DFT results

We ran vdW-DF2 on BaAg2SiTe3Se [Cm] and found that its heat of formation is -0.61 eV atom⁻¹.
When hexagonal SnLaAl [P6_3/mmc] is calculated with r2SCAN+SOC, the volume per atom is 26.8 A^3/atom.
When tetragonal CuLaBaO4 [I4mm] (biaxially strained by +3% in the (001) plane, cell otherwise fixed) is calculated with MACE-MPA-0 (machine-learned potential), the strain energy per atom is 18.35 meV per atom and the mean in-plane normal stress in the tension-positive convention is 6.105 GPa.
When monoclinic ordered CuIn0.5Ga0.5O2 [C2/m] is calculated with DFT (LDA) (remark: doubtful), the hole conductivity effective mass (directional harmonic mean) is 2.374 m_0.
We ran SevenNet-l3i5 (machine-learned potential) on tetragonal NiCrBaAs2 [I-4m2] (under 4 GPa) and found that its volume per atom is 19.8 A^3/atom.
When triclinic CdB2ZrS3O3 [P1] is calculated with DFT (PBEsol), the volume per atom is 17.0 A^3/atom.
We ran HSE06+BSE on rock-salt AgCl [Fm-3m] (remark: doubtful: the pseudopotential, basis or grid may have caused an error) and found that its refractive index at λ = 589 nm from the Bethe–Salpeter equation is 2.416. When it is measured, the refractive index is 2.071 (chlorargyrite, at 589 nm).
When trigonal Sc2O2S [P-3m1] is calculated with DFT (PBEsol), the c13 is 97.53 GPa, the c33 is 245.2 GPa, the c44 is 94.92 GPa, the VRH Poisson's ratio is 0.277, the polycrystalline longitudinal sound velocity is 8.099 km/s and the transverse acoustic velocity v_T in polycrystalline form is 4.497 km/s.
When η-Ti3N2 [R-3m] (under 20 GPa) is calculated with MACE-MPA-0 (machine-learned potential) (remark: without LO-TO splitting), the top zone-centre optical mode is 609 1/cm.
We ran DFT (PBEsol) on cubic ZnPd3 [Pm-3m] ((001) biaxial strain, ε = -0.75%) and found that its wavenumber of the lowest-lying optical phonon at the Brillouin zone centre (negative if imaginary) is 139.5 1/cm.
We ran r2SCAN+rVV10 on trigonal ordered In0.5Ga0.5P0.25Sb0.75 [P3m1] (under uniaxial strain of -1.6% in the [0001] direction) and found that its volume per atom is 29.1 A^3/atom.
We ran hybrid DFT (HSE06) on monoclinic IrCs4O4 [C2/m] and found that its heat of formation is -1.15 eV atom⁻¹.
When orthorhombic ordered Ge0.5Si2.5C [Amm2] (cell parameters taken from SnSi5C2) is calculated with DFT (r2SCAN), the calculated bandgap is 0.00 eV.
We ran DD-r2SCANH on tetragonal Hf2LaKO6 [P4/mmm] and found that its calculated bandgap is 5.83 eV.
When tetragonal Cs2SI4 [I4/mmm] is calculated with SCAN+rVV10 (remark: doubtful), the hole conductivity effective mass (directional harmonic mean) is 4.816 m_0.
We ran DFT (LDA) on trigonal ZrCu2P2 [P-3m1] and found that its volume per atom is 14.7 A^3/atom.
We ran DFT (PBEsol) on cubic MoYRa2O6 [Fm-3m] ((001) biaxial strain, ε = -1.5%) and found that its average DOS within approximately ±0.2 eV of the Fermi level is 0.336 states/eV per atom, its strain energy per atom is 7.100 meV per atom and its mean in-plane normal stress in the tension-positive convention is -5.280 GPa.
When trigonal ordered Hg0.25Cd0.75Se0.25Te0.75 [P3m1] is calculated with DFT (r2SCAN), the volume per atom is 33.7 A^3/atom.
When TeS3 [R-3c] is calculated with PET-OMat-S (machine-learned potential), the volume per atom is 21.9 A^3/atom.
When monoclinic Al2Ag2Mg [C2/m] (under 3 GPa) is calculated with hybrid DFT (HSE06), the average DOS within approximately ±0.2 eV of the Fermi level is 0.193 states/eV per atom.
When orthorhombic Ga4N2AsSb [Pmm2] is calculated with DFT (r2SCAN) (remark: without LO-TO splitting), the top zone-centre optical mode is 622 1/cm.
We ran r2SCAN+SOC on hexagonal SnNi3 [P6_3/mmc] (under uniaxial strain of +2.4% in the [1-100] direction) and found that its volume per atom is 12.6 A^3/atom. Measurements on unstrained SnNi3 (P63/mmc) find a volume of 12.89 Å³/atom (diffraction).
When rhombohedral NiPdO2 [R-3m] ((0001) biaxial strain, ε = -0.5%) is calculated with hybrid DFT (HSE06), the calculated bandgap is 0.00 eV.
We ran HISS on CoNiCuSn2 [P3m1] (+2% biaxial strain in the (11-20) plane, other dimensions held) and found that its calculated bandgap is 0.00 eV.
When tetragonal Sn2YZn [P4/mmm] is calculated with HSEsol, the wavenumber of the lowest-lying optical phonon at the Brillouin zone centre (negative if imaginary) is 78.26 1/cm.
When Ru4Al3Sn [Im-3m] is calculated with SCAN (remark: doubtful: it includes the strain energy of another functional's geometry), the heat of formation is -0.62 eV atom⁻¹.
When trigonal Ca3S2Te [P-3m1] ((0001) biaxial strain, ε = -2.25%) is calculated with DFT (r2SCAN), the volume per atom is 25.3 A^3/atom.
When orthorhombic Ag2GeSe2Te [Cmc2_1] is calculated with DFT (PBEsol), the wavenumber of the lowest-lying optical phonon at the Brillouin zone centre (negative if imaginary) is 22.20 1/cm, the lattice thermal conductivity at 300 K, averaged over x, y and z is 0.551 W/m·K and the mean κ_lat of the monoisotopic crystal at T = 300 K is 0.552 W/m·K.
We ran LAK on SnGeSi4 [P3m1] (at 1 GPa) and found that its calculated smallest direct gap is 0.814 eV.
When monoclinic TaZn4PN6 [Cm] is calculated with DFT (r2SCAN) (remark: without LO-TO splitting), the top zone-centre optical mode is 901 1/cm.
When NbMoSeTe3 [P3m1] (+3% biaxial strain in the (0001) plane) is calculated with r2SCAN+rVV10 (remark: doubtful: two programs disagree under rVV10), the net magnetization is 0.14 Bohr magnetons per atom.
We ran vdW-DF3-opt1 on tetragonal FeSi2 [P4/mmm] (under uniaxial strain of +1% in the [001] direction) and found that its average DOS within approximately ±0.2 eV of the Fermi level is 0.407 states/eV per atom, its mean Fermi velocity ⟨v_F⟩ is 2.435 10⁵ m/s, its strain energy per atom is 1.595 meV per atom and its uniaxial stress σ (positive in tension) is 4.138 GPa.